Simulation summary

[LDA] tetragonal perovskite lead titanate, +1.6% axial strain in the [110] direction: calculated electronic band gap = 1.59 eV
[HSEsol] trigonal silver indium scandium oxide Ag2InScO4 [#164], (0001) biaxial strain, ε = +2%: calculated electronic band gap = 2.12 eV
[PET-OMat-S (machine-learned potential)] monoclinic SiGe [#8]: mean atomic volume = 21.9 Å^3/atom
[GFN1-xTB (tight binding)] rhombohedral GaAl3P3As [#160], +2.4% axial strain in the [0001] direction: E_strained − E_unstrained = 4.374 meV per atom, uniaxial tensile stress (negative in compression) = 2.704 GPa
[SevenNet-0 (machine-learned potential)] orthorhombic Pd2SiGe [#26]: lowest optical phonon frequency at Γ (imaginary shown as negative) = 52.68 1/cm
[HSE06@PBE] MoSSe, nanosheet, -3% equibiaxial in-plane strain: EA = 3.50 eV
[PBEsol] Sn3GeSi2N8 [Pm], +1.2% biaxial strain in the (001) plane: distance from tin to the furthest atom in its first coordination sphere = 2.111 Å, ε⊥ (normal to the (001) plane) = -0.901 %
[PET-OMat-S (machine-learned potential)] rhombohedral niobium molybdenum nitride NbMoN2 [#166]: second-order elastic constant C11 = 334.9 GPa, second-order elastic constant C12 = 296.2 GPa, second-order elastic constant C13 = 273.4 GPa, second-order elastic constant C33 = 316.7 GPa, second-order elastic constant C44 = 147.7 GPa
[r2SCAN+D3(BJ)] hexagonal Al2SeS [#187]: calculated electronic band gap = 1.64 eV
[PBE] trigonal gallium aluminum arsenide GaAlAs2 [#156]: polycrystalline shear modulus in the Voigt-Reuss-Hill approximation = 38.67 GPa, aggregate Young's modulus Y (VRH) = 96.44 GPa, second-order elastic constant C11 = 120.8 GPa, second-order elastic constant C12 = 41.09 GPa, second-order elastic constant C13 = 27.61 GPa
[PBE] gamma-TiAl [P4/mmm]: enthalpy of formation = -0.42 eV per atom; vs measured: formation enthalpy -72.7 kJ/mol
[SevenNet-0 (machine-learned potential)] chalcopyrite magnesium silicon arsenide: polycrystalline shear modulus in the Voigt-Reuss-Hill approximation = 19.71 GPa, aggregate Young's modulus Y (VRH) = 53.15 GPa, second-order elastic constant C11 = 80.81 GPa, second-order elastic constant C12 = 51.94 GPa, second-order elastic constant C13 = 47.24 GPa, second-order elastic constant C33 = 73.71 GPa
[PET-OMat-S (machine-learned potential)] rhombohedral magnesium cadmium sulfide MgCdS2 [#166], (0001) biaxial strain, ε = +1.5%: mean atomic volume = 19.8 Å^3/atom
[PBEsol+D4] AuHO2, nanosheet: lowest optical phonon frequency at Γ (imaginary shown as negative) = 223.0 1/cm
[r2SCAN] orthorhombic Ge2ZrTiO6 [#25]: average electron effective mass = 0.44 m_e
[optB88-vdW] BaNiSe2 [R-3m], +2% biaxial strain in the (0001) plane: calculated electronic band gap = 0.40 eV
[PBE+D3(BJ)] orthorhombic tungsten molybdenum sulfide W3MoS8 [#25], (010) biaxial strain, ε∥ = +1.6%, ε⊥ = 0: calculated electronic band gap = 0.76 eV; vs measured: Mo0.25W0.75S2 (alloy, P63/mmc): optical gap 1.9 eV (1 layer, reflectance contrast at room temperature)
[PBE] CaHfNi2C2 [P-4m2], -2% biaxial strain in the (001) plane (remark: doubtful): E_strained − E_unstrained = 14.39 meV per atom
[PBE+D3(BJ)] monoclinic tungsten molybdenum rhenium telluride W2MoReTe8 [#6]: unit-cell parameter a = 6.282 Å, length of lattice vector b = 3.451 Å, length of lattice vector c = 13.66 Å, D_calc = 9.399 g/cm³, ⟨dNN⟩ = 2.720 Å, conventional unit cell angle β = 94.27 degrees
[r2SCAN] tetragonal vanadium tantalum oxide VTaO4 [#119], ferromagnetically ordered: calculated electronic band gap = 0.00 eV
[WC] chromium antimony trisulfide, nanosheet, +2.4% equibiaxial in-plane strain: net magnetic moment μ = 0.60 Bohr magnetons per atom
[PBE] Bi2SSeTe, nanosheet (remark: doubtful): EA = 5.11 eV
[PET-OMat-S (machine-learned potential)] trigonal hafnium chromium tantalum nitride HfCrTaN3 [#156]: lowest optical phonon frequency at Γ (imaginary shown as negative) = 87.01 1/cm
[LAK] cubic tungsten [#229]: mean atomic volume = 16.2 Å^3/atom; vs measured: volume 15.85 Å³/atom (298 K, diffraction)